Task: estimate the MACE-MPA-0 (machine-learned potential) result for monoclinic Co6 Fe1 Mn5 (C2/m).
Answer: formation energy per atom 0.0 eV atom⁻¹

Q: What does BEEF-vdW give for θ-alumina (C2/m)?
A: The atomic volume is 10 Å³/atom.
In experiments on it, the volume is 9.37 Å³/atom (diffraction).

Task: estimate the r²SCAN+D3(BJ) result for monoclinic Ag1 Au1 Br4 (C2/m).
Answer: calculated band gap 0.3 eV

Q: What does r²SCAN-L give for orthorhombic Ge4 Nb1 Ti2 Zr3 (Amm2) (-1.6% (100) biaxial strain)?
A: The density of electronic states g(E) within roughly 0.2 eV on either side of the Fermi level is 0.830 states/eV per atom.

Q: What does GGA-PBEsol give for tetragonal Br4 Rb2 S1 (I4/mmm) (shear strain of +4.5% between the [100] and [001] directions)?
A: The E(ε) − E(0) is 1.477 meV/atom and the shearing stress is 0.290 GPa.

Q: What does PET-MAD-S 1.6 (machine-learned potential) give for monoclinic F8 Ga2 Ti1 (C2/m)?
A: The atomic volume is 13 Å³/atom.

Q: What does GGA-PBEsol give for hexagonal In2 Pd6 Sc1 (P-62m)?
A: The softest optical mode frequency at q = 0 (negative if unstable) is 39.02 cm^-1.

Q: What does GGA-PBEsol give for wurtzite-stannite CZTS (under 4 GPa pressure)?
A: The atomic volume is 19 Å³/atom.
Experimentally, Cu2ZnSnS4 (I-4) at ambient pressure has a volume of 20.02 Å³/atom (293 K, diffraction).

Q: What does r²SCAN+rVV10 give for tetragonal Al4 Ni1 Pt1 Ru2 (P4mm)?
A: The formation energy per atom is -0.8 eV atom⁻¹.

Q: What does N12-SX give for tetragonal ordered Cs0.5Na0.5Br (P4/nmm) (+1.5% (001) biaxial strain)?
A: The calculated E_g^dir is 5.153 eV.

Task: estimate the MACE-MPA-0 (machine-learned potential) result for trigonal Ag1 Au1 Ni8 Sn2 (P3m1).
Answer: formation energy per atom 0.0 eV atom⁻¹

Q: What does SevenNet-0 (machine-learned potential) give for Sc4HfTaCo6 (I4/mmm)?
A: The bulk elastic modulus is 130 GPa.

Q: What does revTPSS give for monoclinic C1 P2 Ru2 Sr2 (C2/m) (remark: doubtful: it includes the strain energy of another functional's geometry)?
A: The formation energy per atom is -0.7 eV atom⁻¹.

Task: estimate the GGA-PBEsol result for trigonal K2 N2 Ti1 (P-3m1) (+2.4% (0001) biaxial strain).
Answer: density of electronic states g(E) within roughly 0.2 eV on either side of the Fermi level 0.471 states/eV per atom, E(ε) − E(0) 11.09 meV/atom and mean biaxial stress (tension positive) 3.978 GPa

Q: What does r²SCAN50 give for In4AlAs3Sb2 (Imm2)?
A: The calculated band gap is 2.7 eV.

Task: estimate the TM result for orthorhombic As1 Cu3 Se4 (Fmm2).
Answer: density of electronic states g(E) within roughly 0.4 eV on either side of the Fermi level 0.364 states/eV per atom

Q: What does r²SCAN give for orthorhombic Cu1 O2 Sr1 (Cmmm)?
A: The softest optical mode frequency at q = 0 (negative if unstable) is 101.7 cm^-1.

Q: What does PET-OMat-S (machine-learned potential) give for monoclinic copper germanium selenide (Cc) (shear strain of +3.6% between the [100] and [010] directions)?
A: The E(ε) − E(0) is 2.498 meV/atom and the shearing stress is 1.001 GPa.

Task: estimate the EAM (force field) result for monoclinic Pd1 Pt6 Ti1 (C2/m).
Answer: softest optical mode frequency at q = 0 (negative if unstable) 67.08 cm^-1

Task: estimate the GGA-PBEsol result for ScAgCr2O8 (I-4m2) (at 12 GPa) (remark: doubtful: the gap is so narrow that the bands may be inverted).
Answer: electron effective mass m* 1.20 m_e

Task: estimate the PET-OMat-S (machine-learned potential) result for tetragonal Cr4 Ir1 Rh1 Si2 (P-4m2).
Answer: elastic stiffness c44 88.47 GPa, Poisson's ratio (Voigt–Reuss–Hill average) 0.312, v_L (polycrystal) 6.005 km s⁻¹, transverse wave speed c_T in a polycrystalline solid 3.139 km s⁻¹ and Θ_D (elastic) 448.6 K

Task: estimate the AM05 result for tetragonal Ba1 Bi1 F1 Se2 (P4/nmm) (remark: doubtful).
Answer: m_h* (harmonic average over directions) 1.671 m_e

Q: What does revPBE0 give for tetragonal La1 Se4 V1 (I41/a)?
A: The atomic volume is 28 Å³/atom.

Q: What does HSE give for orthorhombic In1 S6 Y3 (Cmc21)?
A: The calculated band gap is 3.1 eV.